Computed values

formula	space group	case	method	result	experiment
Zr4TiN5	C2/m	+3% biaxial strain in the (001) plane	GGA-PBEsol	density of states within about 0.2 eV of the Fermi level 0.390 states/eV per atom	-
Pb3STe2	I4/mmm	-2.4% uniaxial deformation along [001]	PET-MAD-S 1.6 (machine-learned potential)	energy relative to the unstrained cell 6.959 meV/atom; uniaxial stress, positive in tension -2.990 GPa	-
CdFe2O4 (cadmium ferrite)	I4_1/amd	-	AM05	theoretical band gap 0.00 eV	CdFe2O4 (Fd-3m): band gap 2.3 eV (n-type electrode)
HfMoN2F2	P-4m2	-	TPSS	largest spin moment on one atom 1.764 μB	-
BaSrGe2S6	P-6m2	-	GGA-PBE	volume 23.6 Å³/atom	-
GeGa4Te7	P-3m1	-3% uniaxial deformation along [1-100]	DFT-LDA	density of states within about 0.4 eV of the Fermi level 0.449 states/eV per atom	-
Mn3InC	Pm-3m	-	GGA-PBEsol	density 8.423 g/cm³; mean distance to the nearest neighbour 2.090 Å; lattice constant a 3.860 Å; mean distance from the Mn site to its 2 nearest neighbours 1.930 Å	a = 3.997 Å (room-temperature powder XRD)
MoCo9	P-6m2	under biaxial strain of +0.8% in the (0001) plane	GGA-PBEsol	lattice constant a 2.533 Å; lattice constant c 19.91 Å; density 9.406 g/cm³; mean distance to the nearest neighbour 2.442 Å; shortest distance from Co to its first shell of neighbours 2.429 Å; longest distance from Co to its first shell of neighbours 2.615 Å	-